orthorhombic Pd2B (palladium boride) in Pnnm, #58, +1.5% biaxial strain in the (001) plane | r2SCAN | volume per atom 12.9 Å^3/atom; vs experiment: unstrained Pd2B (Pnnm): volume = 12.47 Å³/atom (diffraction)
hexagonal Ta2SiC in P63/mmc, #194 | PBEsol | N(E) within ~0.2 eV of E_F 0.326 states/eV per atom